Crystal; Symmetry; Case; measured; Theory; Average volume per atom [Å3/atom]
rock-salt ZnS; -; -; ZnS (8-layer polytype, P63mc): volume 19.71 Å³/atom (diffraction); LDA; 15.3
tetragonal AgCd2TlSe4; I-42m; -; -; PBEsol; 28.3
CsRbTl2Hg2S4; P2; -0.5% biaxial strain in the (001) plane; -; r2SCAN; 35.0
tetragonal LaRu2SiP; I4mm; -; -; r2SCAN; 17.5
tetragonal Mg2CuInS4; I-42m; -; -; r2SCAN+D3(BJ)-ATM; 21.7
orthorhombic Nb11Os; Immm; -; -; LDA; 16.8
orthorhombic LaCuZn2Al; Imm2; -; -; r2SCAN+D3(BJ); 18.7
triclinic CsMgBeI5; P1; -; -; PET-MAD-S 1.6 (machine-learned potential); 41.8
tetragonal ordered AlP0.2As0.8; I-4m2; -; -; r2SCAN; 22.4
MgCO3; P321; +2% uniaxial strain along [0001]; unstrained MgCO3 (R-3c): volume 9.31 Å³/atom (297 K, diffraction); r2SCAN; 9.5
InGa2N2As; P3m1; at 15 GPa; -; r2SCAN+D4; 14.5
orthorhombic RhNiMgIn; Pmmm; -; -; optB86b-vdW; 15.1
BaLu2O4; Fd-3m; -; -; HSE06; 16.8
trigonal ordered Cd0.5Hg0.5S; P3m1; (1,1) superlattice; -; PBEsol; 25.0
BaCaMg4Sb2Bi2; Cm; -; -; PBEsol; 30.7
monoclinic ordered Cs0.5Rb1.5TlAgTe2; Pm; -; -; PBEsol; 37.4